- Pd24CuEr4Na3O32 (space group Imm2, #44): DFT-r2SCAN mean atomic volume 11.9 Å³ per atom
- PbMg39O40 (space group P-1): DFT-r2SCAN mean atomic volume 9.5 Å³ per atom
- Ba$_{4}$LiSbTe$_{3}$ (space group P3m1): optB86b-vdW mean atomic volume 38.8 Å³ per atom
- Sn$_{3}$Ce$_{4}$ (space group I$\bar{4}$3d): r2SCAN+rVV10 mean atomic volume 32.1 Å³ per atom
- Lu$_{2}$SrSe$_{4}$ (space group Pnma): DFT-r2SCAN mean atomic volume 26.8 Å³ per atom
- ScAlTe (space group P4/nmm): r2SCAN+rVV10 mean atomic volume 22.5 Å³ per atom
- Al$_{6}$Zn$_{3}$SiP$_{4}$Se$_{8}$ (space group P2): DFT-r2SCAN mean atomic volume 22.5 Å³ per atom
- CrMnCuO$_{4}$ (space group Imma): r2SCAN+U mean atomic volume 10.3 Å³ per atom
- Al$_{3}$In$_{2}$Y$_{3}$O$_{12}$ (space group Ia$\bar{3}$d): DFT-r2SCAN mean atomic volume 12.0 Å³ per atom
- Zn$_{5}$CuRh$_{4}$ (space group P4/m): DFT-r2SCAN mean atomic volume 13.2 Å³ per atom
- Al$_{4}$Zr$_{6}$N$_{3}$ (space group C2/m): DFT-r2SCAN mean atomic volume 15.7 Å³ per atom
- AlGaTe$_{2}$ (space group R3m): DFT-r2SCAN mean atomic volume 32.2 Å³ per atom
- Bi$_{3}$Gd$_{3}$Ca$_{2}$TeO$_{13}$ (space group C2/m): DFT-HSE06 mean atomic volume 18.2 Å³ per atom
- Nb$_{5}$Hf$_{11}$N$_{16}$ (space group P$\bar{6}$m2): DFT-r2SCAN mean atomic volume 11.3 Å³ per atom
- Hf$_{2}$Au$_{3}$NaO$_{6}$ (space group C2/m): DFT-r2SCAN mean atomic volume 14.6 Å³ per atom
- Tc$_{9}$CrAs$_{19}$Te (space group Pm): r2SCAN+rVV10 mean atomic volume 17.7 Å³ per atom
- lithium tetrabromogallate (space group I$\bar{4}$): DFT-r2SCAN mean atomic volume 32.0 Å³ per atom
- Rh$_{5}$Si$_{3}$ (space group Pbam): DFT-r2SCAN mean atomic volume 13.2 Å³ per atom
- rosiaite-type calcium metaantimonate: PBE0 mean atomic volume 13.4 Å³ per atom; vs expt.: volume 13.27 Å³/atom (294 K, diffraction)
- dicobalt trioxide (space group C2/m): r2SCAN+U mean atomic volume 9.7 Å³ per atom
- Cu$_{2}$Pt$_{5}$Si (space group Pbam): DFT-r2SCAN mean atomic volume 14.0 Å³ per atom
- In$_{4}$Tl$_{2}$AuCs$_{2}$ (space group I4/mmm): DFT-PBEsol mean atomic volume 32.7 Å³ per atom
- Li2CuAl (space group F-43m): DFT-r2SCAN mean atomic volume 13.6 Å³ per atom
- Th$_{3}$CO$_{4}$ (space group R$\bar{3}$m): DFT-r2SCAN mean atomic volume 15.9 Å³ per atom